Relaxed structures from a DFT study of In2O3 (Ia-3) with S on 2.08% of the O sites (9.5×10²⁰ cm⁻³); periodic array of neutral dopants, at the undoped r2SCAN lattice

They can include metastable forms, forms that only their symmetry keeps from distorting, and reference structures, such as a clean host or a free molecule. Many lattices were held, and may come from another functional.

A doped cell (32 In, 47 O and 1 S atoms), relaxed in r2SCAN on the undoped crystal's lattice:
80
Lattice="10.1568 0 0 0 10.1568 0 0 0 10.1568" pbc="T T T"
In 7.578 2.185 0.03
In 2.537 2.89 0.028
In 5.068 5.08 0.001
In 10.145 5.132 0.039
In 7.604 7.285 0.008
In 0.004 10.153 0.011
O 3.678 1.343 0.961
O 6.485 3.742 0.981
O 1.434 6.426 0.978
O 8.734 8.816 0.959
O 9.175 1.427 1.334
O 0.948 3.67 1.342
O 6.048 6.492 1.344
O 4.123 8.717 1.318
O 6.405 0.956 1.419
O 3.734 4.111 1.43
O 8.803 6.062 1.448
O 1.345 9.157 1.413
In 5.098 2.549 2.18
In 0.008 7.603 2.184
In 2.195 5.092 2.534
In 2.909 10.129 2.498
In 7.938 10.15 2.514
In 7.281 5.066 2.554
In 0.006 2.525 2.873
In 5.079 7.608 2.877
O 1.375 0.954 3.554
O 6.42 9.169 3.65
O 4.187 1.387 3.692
O 6.063 3.643 3.746
O 8.831 4.093 3.676
O 3.749 6.041 3.652
O 0.966 6.504 3.745
O 9.139 8.668 3.689
O 8.717 1.31 4.059
O 1.456 3.757 4.061
O 6.507 6.41 4.106
O 3.664 8.808 4.094
In 2.711 2.264 4.913
In 10.15 10.015 4.924
In 7.649 2.869 5.101
In 0.01 5.059 5.098
In 5.103 5.086 5.084
In 2.553 7.255 5.072
In 7.601 7.943 5.087
In 5.105 10.131 5.083
O 6.536 1.333 6.05
O 3.694 3.755 6.03
O 8.743 6.434 6.039
O 1.431 8.778 6.021
S 0.861 1.606 6.354
O 4.112 6.502 6.423
O 6.055 8.719 6.426
O 3.794 0.955 6.479
O 9.127 3.736 6.493
O 6.407 4.11 6.514
O 1.347 6.025 6.508
O 8.813 9.17 6.475
In 5.088 2.534 7.272
In 0.005 7.619 7.266
In 7.299 0.002 7.61
In 2.88 5.065 7.616
In 7.928 5.13 7.613
In 2.241 10.136 7.635
In 5.079 7.614 7.959
In 10.047 2.673 8.21
O 6.404 6.06 8.744
O 3.747 9.177 8.732
O 8.781 0.983 8.787
O 6.04 1.424 8.813
O 4.095 3.653 8.811
O 1.334 4.172 8.804
O 9.176 6.531 8.824
O 0.983 8.734 8.804
O 3.652 6.417 9.184
O 6.504 8.821 9.179
O 1.414 1.35 9.272
O 8.648 3.815 9.291
In 5.082 -0.001 10.142
In 2.54 7.952 10.148
